DFT results

## IrVTa5Sb [Pmm2]
HSE results
formation energy per atom: -0.31 eV per atom

## Co7Ru [P-6m2]
BEEF-vdW results
remark: doubtful: it includes the strain energy of another functional's geometry
formation energy per atom: 0.09 eV per atom

## CuIr3Zr2Si4 [P-4m2]
LAK results
remark: doubtful: it includes the strain energy of another functional's geometry
formation energy per atom: -0.83 eV per atom

## HgFeLa2O6 [R3], R3-ordered, unlike-pair fraction 43%
GGA-PBEsol results
formation energy per atom: -2.11 eV per atom

## famatinite-type Cu3SbSe4
BLYP results
remark: doubtful: it includes the strain energy of another functional's geometry
formation energy per atom: -0.19 eV per atom
experiment: formation enthalpy = -178 kJ/mol (at 298 K, by electromotive force measurements)

## BeHg3S4 [R3m]
GGA-PBEsol results
formation energy per atom: -0.29 eV per atom

## InPd [P6/mmm]
GGA-PBEsol results
formation energy per atom: -0.50 eV per atom
experiment: InPd (Pm-3m): formation enthalpy = -122.8 kJ/mol (powder, 320 K, liquid-tin solution calorimetry)

## LiHfCoGe [F-43m]
GGA-PBEsol results
formation energy per atom: -0.56 eV per atom

## Bi4CuPd3Sr2 [P-4m2]
LDA results
remark: doubtful: it includes the strain energy of another functional's geometry
formation energy per atom: -0.49 eV per atom

## Nb3Cr2Mo3 [Immm]
HSE results
formation energy per atom: 0.24 eV per atom

## SnMgAg2Se2Te2 [C2]
PET-OMat-S (machine-learned potential) results
formation energy per atom: -0.41 eV per atom

## NiSc5 [C2/m]
r²SCAN results
formation energy per atom: -0.13 eV per atom